According to hybrid DFT (HSE06), Ga3Pd2La (P6/mmm, No. 191) (lattice fixed to that of LaCu2Ga3) has a density of states N(E) averaged over approximately EF ± 0.2 eV of 0.355 states/eV per atom.

According to SevenNet-l3i5 (machine-learned potential), Mo2YSi2C (P4/mmm, No. 123) has an elastic stiffness c44 of 45.16 GPa, a polycrystalline Poisson's ratio ν (Hill average) of 0.347, a polycrystalline longitudinal sound velocity of 6.619 km/s, an aggregate shear-wave velocity VS of 3.206 km/s and a Debye temperature from elastic wave velocities of 429.4 K.

At the HSEsol level, Cu5Ga (Cmmm) shows a calculated electronic band gap of 0.0 eV.

At the hybrid DFT (HSE06) level, SnAgNaMgS4 (I-4, No. 82) shows a ΔEf of -0.9 eV per atom.

At the DFT (r2SCAN) level, BiAuS2 (R-3m, No. 166) ((0001) biaxial strain, ε = -1.5%) (remark: without LO-TO splitting) shows a highest optical phonon frequency at Γ of 394 cm-1.

According to DFT (r2SCAN), Au2BaO2 (I41/amd, No. 141) has an average volume per atom of 19 Å³ per atom.

At the DFT-PBEsol level, Ru2AuAl3 (Cmmm) (remark: without LO-TO splitting) shows a highest optical phonon frequency at Γ of 344 cm-1.

According to DFT (LDA), α-rhombohedral elemental boron has a direction-averaged optical dielectric constant of 9.230, a zero-frequency electronic refractive index (directional average) of 3.038 and a signed birefringence (nε − nω) of -0.415. Experiment gives B (beta-rhombohedral, R-3m) an electronic permittivity of 8.4 (polycrystal, short-wavelength side of the 21 um absorption band). Experiment gives B (β-B, R-3m) a refractive index of 3.2 (at 1000 nm).

At the DFT (r2SCAN) level, La4Te3SeS3 (C2) shows a lowest optical phonon frequency at Γ (imaginary shown as negative) of 14.47 cm-1, a direction-averaged optical dielectric constant of 6.613 and a zero-frequency electronic refractive index (directional average) of 2.572.

At the MS0 level, Nb3TaP3N (Cm, No. 8) (remark: doubtful: it includes the strain energy of another functional's geometry) shows a ΔEf of -0.8 eV per atom.

According to TM, Co2YBSi (I4mm, No. 107) (lattice fixed to that of ScCo2BSi) has a calculated electronic band gap of 0.0 eV.

According to DFT (r2SCAN), CdBaGe (P63/mmc, No. 194) has an average volume per atom of 31 Å³ per atom. As measured, it has a volume of 29.99 Å³/atom (diffraction).